Calculated properties

Within GGA-PBE, RhPbSrO4 in I4mm (remark: doubtful: it includes the strain energy of another functional's geometry) is found to have an E_form of -1.38 eV/atom.

Al2CuNi3 in P-6m2 was studied in DFT-LDA, where its E_form equals -0.44 eV/atom.

Hf2VC3 in P2/m was studied in r²SCAN, where its E_form equals -0.86 eV/atom.

CuAgSc2 in P4mm was studied in DFT-LDA, where its E_form equals -0.15 eV/atom.

SnSiO4 in P6_3mc was studied in r²SCAN, where its E_form equals -2.14 eV/atom.

Within LAK, K2AuSbCl6 in Fm-3m (remark: doubtful: it includes the strain energy of another functional's geometry) is found to have an E_form of -1.35 eV/atom.

Experimentally, SnZnAs2 (I-42d) has a formation enthalpy of -58.6 kJ/mol. chalcopyrite SnZnAs2 was studied in PBEsol+D3(BJ), where its E_form equals -0.10 eV/atom.

BiMnCaBr in Pmm2 was studied in r²SCAN (remark: not the ground state; doubtful: it includes the strain energy of another functional's geometry), where its E_form equals -0.87 eV/atom.

SnGe2C in P3m1 was studied in rev-vdW-DF2, where its E_form equals 0.46 eV/atom.

TaHfCSi in R3m was studied in GGA-PBEsol, where its E_form equals -0.60 eV/atom.

Within PET-OMAD-S (machine-learned potential), GeSc4Te7 in P-3m1 (remark: doubtful: it includes the strain energy of another functional's geometry) is found to have an E_form of -0.99 eV/atom.

Within DFT-LDA, GeSi5C6 in P3m1 is found to have an E_form of -0.15 eV/atom.

Within r²SCAN, Ti3Ca2BaO9 in Cmmm is found to have an E_form of -3.43 eV/atom.

Within GGA-PBE, VZrCr4C4 in C2/m is found to have an E_form of -0.21 eV/atom.

SnInCu in I4mm was studied in r²SCAN+D3(BJ) (remark: doubtful: it includes the strain energy of another functional's geometry), where its E_form equals 0.15 eV/atom.

Within GGA-PBE, K2TaNbO6 in R3m (remark: doubtful: it includes the strain energy of another functional's geometry) is found to have an E_form of -2.57 eV/atom.

ZrAl2BaO6 in P4/mmm was studied in GGA-PBE (remark: doubtful: it includes the strain energy of another functional's geometry), where its E_form equals -2.87 eV/atom.

Within SCAN, GaInSbAs in R3m (remark: doubtful: it includes the strain energy of another functional's geometry) is found to have an E_form of -0.17 eV/atom.

Within GGA-PBE, Pb2W in P6_222 is found to have an E_form of 1.09 eV/atom.

Within MACE-MPA-0+D3(BJ) (machine-learned potential), WSTe in R3m (R3m order with 55% unlike pairs) is found to have an E_form of -0.44 eV/atom.

SnSi5C6 in Cm was studied in GGA-PBEsol, where its E_form equals -0.03 eV/atom.

In experiments on SiC (F-43m), the formation enthalpy is -65.3 kJ/mol (cubic, beta, 298.15 K). Within PET-OMat-S (machine-learned potential), 3C-SiC (remark: doubtful: it includes the strain energy of another functional's geometry) is found to have an E_form of -0.27 eV/atom.

Within DFT-LDA, Ga3P2As in P3m1 is found to have an E_form of -0.36 eV/atom.

NiCoFe2 in P4mm was studied in MACE-MPA-0 (machine-learned potential) (remark: doubtful: it relaxed to a cell whose proportions differ from the given one's by over 8%), where its E_form equals 0.01 eV/atom.

When ZnS (F-43m) is measured, the formation enthalpy is -206 kJ/mol, or -1.07 eV/atom (298 K, thermochemical tables). Within GGA-PBEsol, ZnS in P63/mmc is found to have an E_form of -0.53 eV/atom.

TiPBr in P3m1 was studied in MACE-MPA-0+D3(BJ) (machine-learned potential), where its E_form equals -0.90 eV/atom.

Ge3Si in P-6m2 was studied in GGA-PBEsol, where its E_form equals 0.02 eV/atom.

VInO4 in I4_1/a was studied in r²SCAN (remark: doubtful: it includes the strain energy of another functional's geometry), where its E_form equals -2.24 eV/atom.

Within PET-MAD-S 1.6 (machine-learned potential), Pt4GePb in P-6m2 is found to have an E_form of -0.08 eV/atom.

SnTiS4 in P-6m2 was studied in optB88-vdW, where its E_form equals -0.78 eV/atom.

Within DFT-LDA, ReMoS2Se2 in P3m1 is found to have an E_form of -0.61 eV/atom.

In2SeS in P-6m2 was studied in SevenNet-l3i5+D3(BJ) (machine-learned potential), where its E_form equals -0.54 eV/atom.